Crystal & Space group & Case & Method & Remark & Result & experiment \\
\hline
trigonal Co2PdSi6 & P-3m1 & -4.5% (10-10) biaxial strain, out-of-plane dimension fixed & PET-OMAD-S (machine-learned potential) & - & energy relative to the unstrained cell 70.11 meV/atom; mean in-plane stress, positive in tension -20.54 GPa & - \\
EuPtGe2 & Immm & - & PBE+U & - & lattice constant a 4.545 Å; lattice constant b 9.045 Å; lattice constant c 16.49 Å & - \\
rutile germanium dioxide & P4_2/mnm & -1% isotropic strain within the (001) plane & PET-OMAD-S (machine-learned potential) & - & volume 9.3 Å³ per atom & unstrained GeO2 (P42/mnm): volume 9.21 Å³/atom (diffraction) \\
NaH & Fm-3m & +2% biaxial strain in the (001) plane & r2SCAN meta-GGA & - & energy relative to the unstrained cell 1.111 meV/atom; mean in-plane stress, positive in tension 1.021 GPa & - \\
PdAu7 & Cmmm & - & PET-OMAD-S (machine-learned potential) & - & formation energy -0.04 eV per atom & - \\
monoclinic ordered Zr0.5Hf0.5Si & Pm & - & DFT (PBEsol) & - & density 7.961 g/cm³; mean distance to the nearest neighbour 2.579 Å; lattice constant a 5.239 Å; lattice constant b 3.769 Å; lattice constant c 13.77 Å; β of the conventional cell 90.09 ° & - \\
monoclinic Cu3InO2 & P2 & - & DFT-LDA & - & volume 14.6 Å³ per atom & - \\
rhombohedral LiInO2 (lithium indium oxide) & R-3m & - & DFT-LDA & - & mean electron effective mass 0.34 electron masses & - \\
cubic SnMn2W & Fm-3m & - & revPBE & doubtful & density of states within about 0.2 eV of the Fermi level 0.308 states/eV per atom & - \\
2H-SiC & P63mc & - & DFT (PBEsol) & - & bulk modulus 223 GPa & SiC (phase not stated): bulk modulus 220 GPa (approximate) \\
PbBi4Te7 & P-3m1 & - & HSE06@PBE & doubtful: the step to a band edge, which was taken from another method's bands, may not hold here & theoretical band gap 0.59 eV & band gap 0.2 eV \\
tetragonal PbTiO3 (lead titanate) & P4mm & - & DFT (PBE) & - & mean electronic relative permittivity 7.398; long-wavelength refractive index (mean over directions) 2.720 & electronic permittivity 7 (300 K), refractive index 2.75 (tetragonal, at 589 nm) \\
rhombohedral Nb6TaC7 & R-3m & - & DFT (PBE) & - & density of states within about 0.4 eV of the Fermi level 0.370 states/eV per atom & - \\
CsCl-type CdCa & - & - & DFT (PBEsol) & - & density 4.715 g/cm³; mean distance to the nearest neighbour 3.267 Å; lattice constant a 3.773 Å; mean distance from the Ca site to its 8 nearest neighbours 3.267 Å & a = 3.83 Å (bcc) \\
monoclinic Ti5NbC2N2 & C2 & -1% isotropic strain within the (001) plane & r2SCAN meta-GGA & - & volume 11.6 Å³ per atom & - \\
tetragonal TaTiBa2O6 & P4/mmm & +1% (001) biaxial strain, out-of-plane dimension fixed & MACE-MPA-0 (machine-learned potential) & - & energy relative to the unstrained cell 3.239 meV/atom; mean in-plane stress, positive in tension 3.664 GPa & - \\
Sc2Bi2Te3 & R-3m & - & PBE+D3(BJ) & - & density 7.062 g/cm³; mean distance to the nearest neighbour 2.922 Å; lattice constant a 4.109 Å; lattice constant c 42.97 Å; mean distance from the Sc site to its 6 nearest neighbours 2.919 Å & - \\
zinc-blende cadmium telluride & - & -1.5% uniaxial strain parallel to [111] & DFT (PBE) & - & volume 36.0 Å³ per atom & unstrained CdTe (F-43m): volume 34.01 Å³/atom (diffraction) \\
orthorhombic Bi2ZnBa2 & Ibam & - & r2SCAN meta-GGA & - & theoretical smallest direct gap 0.614 eV & - \\
hexagonal lanthanum oxide & P-3m1 & -0.8% isotropic strain within the (0001) plane & DFT (PBEsol) & - & strain normal to the (0001) plane 1.035 % & - \\
tetragonal Pt5Pd3 & I4/mmm & - & DFT (PBE) & - & density 17.39 g/cm³; mean distance to the nearest neighbour 2.794 Å; lattice constant a 5.589 Å; lattice constant c 7.917 Å; mean distance from the Pt site to its 12 nearest neighbours 2.796 Å & - \\
cubic Pd2CoFe & F-43m & - & DFT (PBE) & - & density of states within about 0.2 eV of the Fermi level 1.035 states/eV per atom; mean Fermi velocity 2.629 10⁵ m/s; spin polarisation near the Fermi level -68.64 %; largest spin moment on one atom 3.060 μB & - \\
Sr4Cr2InO9 & Fmm2 & - & PBE+U & - & net magnetic moment 0.31 μB per atom & - \\
cubic Al2NiLi & Fm-3m & - & PET-OMAD-S (machine-learned potential) & - & lowest optical phonon at the zone centre (negative if imaginary) 216.2 cm⁻¹ & - \\